{"formula": "SnTiPb2O6", "sg": "P4mm, tetragonal", "xc": "DFT-PBEsol", "remark": "without LO-TO splitting", "ω_max(Γ) [cm⁻¹]": 730}
{"formula": "GeSiO4", "sg": "C2, monoclinic", "case": "at 3 GPa", "xc": "DFT (LDA)", "effective mass of electrons [m0]": 0.56}
{"formula": "alpha-cristobalite silica", "xc": "DFT-PBEsol", "total-energy difference E − E_P3221 [meV per atom]": 12.59}
{"formula": "Sn2GeSe3", "sg": "P-3m1", "case": "+1.5% biaxial strain in the (10-10) plane", "xc": "DFT-PBEsol", "cell length c [Å]": 10.26, "density [g/cm³]": 6.037, "mean distance to the closest neighbouring atom [Å]": 2.894, "shortest Ge nearest-neighbour distance [Å]": 2.820, "longest Ge bond length in the first coordination shell [Å]": 2.843, "strain along the (10-10) plane normal [%]": -1.308}
{"formula": "NbTa2N3", "sg": "P-6, hexagonal", "xc": "PET-OMat-S (machine-learned potential)", "remark": "without LO-TO splitting", "ω_max(Γ) [cm⁻¹]": 653}
{"formula": "delafossite CoPdO2", "case": "-4.5% uniaxial strain along [1-100], other dimensions held", "xc": "DFT-PBE", "⟨v_F⟩ [10⁵ m/s]": 4.876, "energy relative to the unstrained structure [meV per atom]": 21.75, "axial stress under uniaxial loading (tensile positive) [GPa]": -15.30}
{"formula": "Ta2TiSi6", "sg": "C222, orthorhombic", "case": "-2% uniaxial strain along [010]", "xc": "PW91", "computed bandgap energy [eV]": 0.0}
{"formula": "scandium oxide", "sg": "C2/m, monoclinic", "case": "at 4 GPa", "xc": "AM05", "mean atomic volume [A^3/atom]": 12, "measured": "Sc2O3 (Ia-3) at ambient pressure: volume 11.92 Å³/atom (diffraction)"}
{"formula": "Mg5SSe3Te", "sg": "Imm2", "xc": "PET-OMat-S (machine-learned potential)", "bulk modulus B_0 [GPa]": 44}
{"formula": "brookite titanium dioxide", "sg": "Pbca, orthorhombic", "xc": "DFT (LDA)", "mean atomic volume [A^3/atom]": 10, "measured": "volume 10.72 Å³/atom (diffraction)"}
{"formula": "rutile MgF2", "sg": "P42/mnm", "xc": "DFT-PBE", "direction-averaged hole mass m_h (harmonic mean) [m0]": 3.076}
{"formula": "CaCdSi2O6", "sg": "C2/c", "case": "on the lattice of CaZnSi2O6", "xc": "DFT-r2SCAN", "remark": "without LO-TO splitting", "ω_max(Γ) [cm⁻¹]": 1129}